DFT results

LiBaP3O9 (#146) was studied in r²SCAN, where its formation energy per atom equals -2.61 eV per atom.
Within r²SCAN, LiMnAlAs2 (P-4m2) is found to have a formation energy per atom of -0.53 eV per atom.
Within PBE, Sm2Pt2Pb (#127) is found to have a formation energy per atom of -0.99 eV per atom.
Within r2SCAN+rVV10, CaCu4P2 (#166) is found to have a formation energy per atom of -0.48 eV per atom.
Fe3Be8Al (I-42d) was studied in r²SCAN, where its formation energy per atom equals -0.20 eV per atom.
Fe3V3Mo2O18 (P21/m) was studied in r2SCAN+U, where its formation energy per atom equals -2.00 eV per atom.
Within r²SCAN, TlBaCuS3 (Cmcm) is found to have a formation energy per atom of -0.95 eV per atom.
Within r2SCAN+D4, Hg5O4F2 (P-1) (no spin) is found to have a formation energy per atom of -0.73 eV per atom.
Within r2SCAN+U+rVV10, BaCrO3 (#9) is found to have a formation energy per atom of -2.59 eV per atom.
Within r²SCAN, UIrPN (#166) is found to have a formation energy per atom of -1.21 eV per atom.
K2CoPdF6 (#148) was studied in r2SCAN+U, where its formation energy per atom equals -2.41 eV per atom.
As measured, HfB2 (P6/mmm) has a formation enthalpy of -336.1 kJ/mol. Within PBE, AlB2-type HfB2 (P6/mmm) is found to have a formation energy per atom of -1.01 eV per atom.
Within r2SCAN+rVV10, CsTl2VO4 (#11) is found to have a formation energy per atom of -1.93 eV per atom.
Within r2SCAN+rVV10, Sr2BN2I (#166) is found to have a formation energy per atom of -1.51 eV per atom.
Within r2SCAN+U+rVV10, Mn(BF4)F (P4/n) is found to have a formation energy per atom of -3.02 eV per atom.
La2PtO2 (#139) was studied in HSE06, where its formation energy per atom equals -2.65 eV per atom.